First-principles data

formula; space group; system; theory; remark; result; experiment
Al1 Ga2 O6 Sc1; #146; Hf_Sc, 1/4 substitution; DFT-PBE; -; "theoretical largest energy gap near the Fermi level 3.610 eV; theoretical ε(lowest unoccupied) − ε(highest occupied) 0.000 eV"; -
C1 Hf2 N3 Zr2; #164; -; DFT-PBEsol; -; "near-Fermi-level density of states (DOS, window half-width ≈ 0.2 eV) 0.273 states/eV per atom; G_Hill 163.0 GPa; isotropic Young's modulus in the Voigt–Reuss–Hill (VRH) scheme 405.3 GPa; elastic stiffness constant C11 508.0 GPa; elastic stiffness constant C12 156.2 GPa; elastic stiffness constant C13 119.3 GPa"; -
hexagonal lanthanum oxide; -; -; DFT-PBEsol; -; ΔEf -3.52 eV atom⁻¹; formation enthalpy = -1793.7 kJ/mol (A-type, 298 K)
ε-cobalt monosilicide; -; (0 0 1)-oriented surface, 6.6 Å thick film; DFT-PBE; -; vacuum work function 4.55 eV; CoSi (P213): work function = 4.87 eV (polycrystal)
Al2 Cu3; #12; (0 0 1)-oriented surface, 12.7 Å thick film; MACE-MPA-0 (machine-learned potential); -; γ_surf 1.40 J/m^2; -
silver manganese phosphate (AgMnPO4); #2; Sn_P (site 1 of 2), 1/4 substitution; TPSS; doubtful: it includes the strain energy of another functional's geometry; substitution energy 3.42 eV; -
CaH2O2; -; neutral O vacancy in a sheet, 35-atom cell; DFT-PBE; doubtful; ionization potential (IP) 4.52 eV; -
La2 O6 Sc1 Y1; #8; (0 1 0)-oriented surface, 7.5 Å thick film; hybrid DFT (HSE06); -; ionization potential (IP) 5.08 eV; -
Pt2Mo-type VNi2; #71; -; optB86b-vdW; doubtful: it includes the strain energy of another functional's geometry; ΔEf -0.25 eV atom⁻¹; -
Mo1 N2 Nb1; #187; (11-20)-oriented surface, 8.7 Å thick film; DFT-PBEsol; -; γ_surf 2.46 J/m^2; -
anatase-type zirconia; #141; (1 1 0)-oriented surface, 5.7 Å thick film; DFT-PBEsol; -; theoretical electronic band gap 3.93 eV; bulk ZrO2 (P21/c): band gap = 5.5 eV
wurtzite zinc telluride; #186; (10-10)-oriented surface, 3.7 Å thick film; PBE+D3(BJ); doubtful: it includes the strain energy of another functional's geometry; γ_surf 0.37 J/m^2; ZnTe (F-43m): surface energy = 0.56 J/m² ((110) face, fracture energy, fracture experiments)